Calculated properties

- ScAlBr5Cl (P1): PET-OMat-S (machine-learned potential) volume 27.4 Å³/atom
- In3Al2GaN6 (Cm): PBEsol volume 13.1 Å³/atom
- ordered Al0.25In0.75 (Pm-3m): TPSS volume 23.8 Å³/atom
- spinel CuCrTiS4 (Imma): PBEsol volume 16.8 Å³/atom
- CrW intermetallic (Pm-3m): PBE (remark: doubtful) volume 13.9 Å³/atom
- CdZnSeTe (P3m1): SevenNet-l3i5 (machine-learned potential) volume 29.8 Å³/atom
- Pb3CdSe2Te2 (C2/m): r2SCAN volume 30.4 Å³/atom
- cubic InP (F-43m): PBEsol volume 25.4 Å³/atom [experiment: volume 25.27 Å³/atom (diffraction)]
- LaBiAl2O6 (P42/mcm): SevenNet-0+D3(BJ) (machine-learned potential) volume 10.8 Å³/atom
- lanthanum lutetium oxide LaLuO3 (P3m1): PBE volume 14.6 Å³/atom
- In3GaAs4 (P-43m): PBE+D3(BJ) volume 27.6 Å³/atom
- Hf2ZrS6 (C2/m): PBE+D3(BJ) volume 21.7 Å³/atom